DFT results

With vdW-DF-C09, we obtain for BrClH2Li4O2 (No. 6) a theoretical Eg^dir of 4.154 eV. Calculations on stannite Cu2HgSiTe4 ((110)-plane biaxial strain: +3%) with HISS+SOC yield a theoretical Eg^dir of 0.795 eV, an energy relative to the unstrained structure of 15.79 meV/atom and an average of the two in-plane principal stresses (tension taken as positive) of 2.914 GPa. With hybrid DFT (HSE06), we obtain for AsIn5P4 (No. 160) a theoretical Eg^dir of 1.047 eV. With r2SCAN+rVV10, we obtain for MgSb2Sr2 (No. 36) a theoretical Eg^dir of 1.435 eV. Calculations on tantalum pentoxide (Ta2O5) (No. 59) ((001)-plane biaxial strain: -3%) with hybrid DFT (HSE06) yield a theoretical Eg^dir of 5.026 eV. As measured, unstrained Ta2O5 (Amm2) has a band gap of 4.0 eV (powder, diffuse reflectance). With DD-r2SCANH+SOC, we obtain for Cl6In2Pb (No. 146) a theoretical Eg^dir of 4.385 eV. Calculations on Ca2Ga4O7S (No. 160) with r2SCAN-L yield a theoretical Eg^dir of 2.305 eV. Calculations on BeCdGeS3O (P1) (-1% biaxial strain in the (010) plane) with DFT (LDA) yield a theoretical Eg^dir of 1.761 eV. Calculations on HSi (No. 166) with HSE06+D3 yield a theoretical Eg^dir of 3.157 eV. With hybrid DFT (HSE06), we obtain for As2In5P3 (No. 160) a theoretical Eg^dir of 0.884 eV. In experiments on As2In5P3 (alloy, F-43m), the band gap is 0.93 eV (film, 4 K, photoluminescence). Calculations on Li2Mg2AlGaO6 (C2) with DFT (PBEsol) yield a theoretical Eg^dir of 4.020 eV. With DFT (PBEsol), we obtain for KLi2PS4 (No. 121) a theoretical Eg^dir of 2.227 eV. With WC, we obtain for Ag3SiF7 (Cm) (+3% biaxial strain in the (100) plane) a theoretical Eg^dir of 1.510 eV. Calculations on tin disulfide (SnS2) (No. 166) ((0001)-plane biaxial strain: +1.6%) with HSE06+D3(BJ) yield a theoretical Eg^dir of 2.492 eV, an energy relative to the unstrained structure of 5.779 meV/atom and an average of the two in-plane principal stresses (tension taken as positive) of 2.590 GPa. In the lab, unstrained SnS2 (CdI2 type, P-3m1) shows a smallest direct gap of 2.88 eV (single crystal, forbidden direct transitions, optical absorption). Calculations on AsHSr (No. 160) with hybrid DFT (HSE06) yield a theoretical Eg^dir of 2.447 eV. Calculations on Hf3Pt2SSe9 (P3m1) (on the lattice of Hf3Zr2SSe9) with hybrid DFT (HSE06) yield a theoretical Eg^dir of 1.732 eV. With hybrid DFT (HSE06), we obtain for Cd5S4Se (No. 82) a theoretical Eg^dir of 1.986 eV. With BLYP+D3(BJ), we obtain for F6InNaRb2 (No. 87) (remark: doubtful) a theoretical Eg^dir of 5.119 eV. With HISS, we obtain for AgSe2Tl (No. 166) ((11-20)-plane biaxial strain: +2.4%) (remark: doubtful: the cells may differ in a second way, such as a distortion that only some of them made, so their differences needn't come from the stated change) a theoretical Eg^dir of 0.694 eV, an energy relative to the unstrained structure of -21.49 meV/atom and an average of the two in-plane principal stresses (tension taken as positive) of 1.355 GPa. Calculations on NaRhS2 (No. 164) (+2% strain applied along the [11-20] axis) with PBE0 yield a theoretical Eg^dir of 2.919 eV. Calculations on Cd2SiTe4 (No. 121) with hybrid DFT (HSE06) yield a theoretical Eg^dir of 2.363 eV. With MGGAC, we obtain for Ga3InN4 (No. 6) a theoretical Eg^dir of 1.637 eV. Measurements on Ga3InN4 (alloy, P63mc) find a band gap of 2.55 eV (film, 105 nm, 295 K, optical transmission). Calculations on half-Heusler AsCoTi (No. 216) with OFR2 yield a theoretical Eg^dir of 2.123 eV. With hybrid DFT (HSE06), we obtain for Be2CdSSe2 (Cmc21) (on the lattice of Be2ZnSSe2) a theoretical Eg^dir of 3.855 eV.